Formula & Space group & System & experiment & Theory & Remark & Result \\
\hline
B$_2$CS & No. 160 & at a pressure of 1.5 GPa & - & PET-OMat-S (machine-learned potential) & - & volume 9.0 Å³ per atom \\
CaO & - & - & highest zone-centre phonon 295 cm⁻¹ (infrared dielectric response) & PBEsol & without LO-TO splitting & highest-frequency Γ mode without LO–TO splitting 273 cm-1 \\
Ti$_3$SiO$_4$ & No. 44 & - & - & SevenNet-l3i5 (machine-learned potential) & - & volume 10.6 Å³ per atom \\
VSi$_4$C$_5$ & No. 156 & - & - & PET-OMat-S (machine-learned potential) & - & c$_{44}$ 84.35 GPa \\
ordered In$_{0.5}$Ga$_{0.5}$Sb & No. 156 & - & - & PBE & - & bulk modulus B$_0$ 39 GPa \\
ordered Hf$_{0.5}$Zr$_{0.5}$As$_2$ & No. 31 & (100)-plane biaxial strain: +1.5% & - & LDA & - & DOS within ~0.4 eV of E$_F$ 0.173 states/eV per atom; E$_{strain}$ 5.863 meV per atom; ⟨σ$_∥$⟩ (tension positive) 3.570 GPa \\
ZnSnPbSe$_3$ & No. 156 & - & - & LDA & doubtful: it includes the strain energy of another functional's geometry & E$_f$ -0.44 eV per atom \\
PdCo$_3$RuSi$_{10}$ & No. 8 & at a pressure of 12 GPa & - & LDA & - & calculated band gap 0.00 eV \\
CrMnF$_4$ & No. 65 & - & - & PET-OMat-S (machine-learned potential) & - & lowest Γ-point phonon frequency excluding acoustic modes (imaginary reported as negative) -253.9 cm-1 \\
ordered Hf$_{0.5}$Zr$_{0.5}$Se$_2$ & No. 115 & - & - & r2SCAN & without LO-TO splitting & highest-frequency Γ mode without LO–TO splitting 240 cm-1 \\
As$_3$Se$_2$S & No. 164 & at a pressure of 10 GPa & - & PBEsol & - & length of lattice vector a 3.949 Å; lattice constant c 7.893 Å; D$_{calc}$ 6.462 g/cm3; mean nearest-neighbour (NN) spacing 2.616 Å; d$_{min}$(S–first shell) 2.571 Å; maximum first-shell S–neighbour separation r$_{max}$ 2.571 Å \\
WV & No. 141 & - & - & r2SCAN & doubtful: it includes the strain energy of another functional's geometry & E$_f$ -0.07 eV per atom \\